DFT results

YLuAl2O6 in P-3m1, -3.6% biaxial strain in the (0001) plane, other dimensions held; HSE06@PBE; calculated smallest direct gap 6.685 eV
Pb₂TiSnO₆ in No. 123; PBE+U; calculated smallest direct gap 1.919 eV
ordered LaGa₀.₅Al₀.₅O₃ in No. 148; DFT-HSE06; calculated smallest direct gap 5.978 eV
Ba2PbTiO6 in P4mm; DFT-HSE06; calculated smallest direct gap 2.519 eV
ordered AlP₀.₂₅As₀.₇₅ in No. 25, +2% (001) biaxial strain; HSE06@PBE; calculated smallest direct gap 1.883 eV
BaPbZr2O6 in Pmm2, +6.75% shear strain between [001] and [100]; HSE06@PBE; calculated smallest direct gap 5.030 eV
ordered K₁.₅Na₀.₅SeO₄ in No. 164, fixed K₃NaS₂O₈ cell; DFT-PBEsol; calculated smallest direct gap 3.972 eV
rutile (TiO₂); r2SCAN+rVV10; calculated smallest direct gap 2.240 eV; vs measured: smallest direct gap = 3.2 eV (rutile)
GaBi₃Al₄O₁₂ in No. 146; HSE06@PBE; calculated smallest direct gap 3.887 eV
HfPtS₄ in No. 10, +2% (100) biaxial strain; DFT-HSE06; calculated smallest direct gap 1.853 eV
alpha-Al₂O₃ in No. 167; HSE06@PBE; calculated smallest direct gap 7.686 eV; vs measured: band gap = 8.7 eV (α, single crystal)
rhombohedral double perovskite Ba₂BiTaO₆, +2% (0001) biaxial strain; DFT-r2SCAN; calculated smallest direct gap 2.879 eV; vs measured: Ba2BiTaO6 (R-3): band gap = 3.2 eV (film, 40 nm, optical absorption)
ordered GaP₀.₂₅As₀.₇₅ in No. 115, fixed Al₄PAs₃ cell; DFT-HSE06; calculated smallest direct gap 1.395 eV; vs measured: GaP0.25As0.75 (alloy, F-43m): band gap = 1.72 eV (film, photoluminescence)
t-HfO₂, +1.5% shear deformation between [001] and [100]; HSE06@PBE; calculated smallest direct gap 6.594 eV; vs measured: unstrained HfO2 (monoclinic, P21/c): smallest direct gap = 5.61 eV (powder, 300 K, diffuse reflectance)
AuAlSe₂, nanosheet, biaxially strained in plane by +1.5%; DFT-PBE; calculated smallest direct gap 0.750 eV
Sc₂Ge₂Te₅ in No. 164; rVV10; calculated smallest direct gap 0.851 eV